First-principles data

Q: What does r²SCAN give for Baᵢ (q = 0) in barium silicide BaSi₂ in P6/mmm (supercell size: 36 atoms, chemical potential limit: Ba-rich)?
A: The defect formation enthalpy ΔH_f is 3.23 eV.

Q: What does GGA-PBEsol give for the (1 1 0) surface of intermetallic MgScZr₂ in Pmm2 (d_slab = 5.1 Å)?
A: The calculated VBM–CBM gap is 0.00 eV.

Task: estimate the DFT-LDA result for H(O) in stishovite (O₂Si) (doped with 25% hydrogen).
Answer: calculated widest DOS gap near the Fermi level E_F 2.566 eV and calculated electronic gap between occupied and empty levels 0.000 eV
Measurements on undoped O2Si (P42/mnm) find an optical gap of 8.75 eV (single crystal, 290 K, optical absorption threshold).

Task: estimate the HSE result for Bi(Pd) (q = 0) in intermetallic La₂Pd₂Bi in P4/mbm (30-atom host supercell).
Answer: near-Fermi-level density of states (DOS, window half-width ≈ 0.4 eV) 0.457 states/eV per atom

Task: estimate the r²SCAN result for intermetallic Mg₄Au₅Al in P4/mmm.
Answer: calculated VBM–CBM gap 0.00 eV

Task: estimate the HISS result for monoclinic BaIrO₃ in C2/m.
Answer: largest local spin magnetic moment μ_spin 0.706 Bohr magnetons

Task: estimate the GGA-PBEsol result for the (100) surface of Ag2CuInSe4 in I-42m (14.2 Å film).
Answer: near-Fermi-level density of states (DOS, window half-width ≈ 0.2 eV) 0.471 states/eV per atom

Q: What does N12 give for the (1 1 0) surface of intermetallic YPdNiIn in F4̄3m (d_slab = 4.6 Å)?
A: The near-Fermi-level density of states (DOS, window half-width ≈ 0.2 eV) is 0.531 states/eV per atom.

Task: estimate the HSE result for the magnesium oxide MgO in P6₃mc.
Answer: atomic volume 11.9 Å^3/atom
Experiment gives MgO (Fm-3m) a volume of 9.34 Å³/atom (296 K, diffraction).

Q: What does TASK give for AsGa₆P₅ in R3?
A: The lowest photon energy hν with α ≥ 10 μm⁻¹ is 3.458 eV, the reflectance at 589 nm is 25.89 %, the index of refraction at 589 nm is 3.072, the absorption index k at 589 nm is 0.001, the index of refraction at 193 nm is 2.232 and the absorption index k at 193 nm is 3.022.

Task: estimate the GGA-PBEsol result for the (0 1 0) surface of HO₂Tb in P2₁/m (d_slab = 3.6 Å).
Answer: ionization potential 2.45 eV

Q: What does r²SCAN give for the magnesium lanthanum nickel germanide MgLa₂Ni₄Ge₃ in P4̄m2?
A: The a is 4.180 Å and the unit-cell edge length c is 9.972 Å.